crystal; symmetry; system; method; remark; highest-frequency Γ mode without LO–TO splitting [cm^-1]; measured
ZnMgGe2O6; R3; -; SevenNet-l3i5 (machine-learned potential); without LO-TO splitting; 658; -
AgCrS2 (silver chromium disulfide); R3m; biaxially strained by +2% in the (0001) plane; PBEsol; without LO-TO splitting; 373; -
SnGeSeTe; P4mm; -; LDA; without LO-TO splitting; 167; -
FeCoPt; P3m1; -; EAM (force field); without LO-TO splitting; 274; -
ordered Cd0.5Hg0.5I2; P-4m2; biaxially strained by -2.25% in the (001) plane; MACE-MPA-0+D3(BJ) (machine-learned potential); without LO-TO splitting; 165; -
tetragonal SrC2; I4/mmm; -; PBE; without LO-TO splitting; 1858; highest zone-centre phonon 1852 cm⁻¹ (Raman)
D019 YAl3; P63/mmc; -1.2% biaxial strain in the (0001) plane; PET-OMAD-S (machine-learned potential); without LO-TO splitting; 310; -
AlGa3In2Sb6; P3m1; -; PBE; without LO-TO splitting; 305; -
Fe4MnV; P6_3mc; -; SevenNet-0 (machine-learned potential); without LO-TO splitting; 404; -
Ru2Ti4CN; P-3m1; -; SevenNet-0 (machine-learned potential); without LO-TO splitting; 634; -
ordered Mg0.5Zn0.5O; P-4m2; biaxially strained by -1.2% in the (100) plane; PBE; without LO-TO splitting; 532; -
HfZr2VO8; Amm2; -; MACE-MPA-0 (machine-learned potential); without LO-TO splitting; 672; -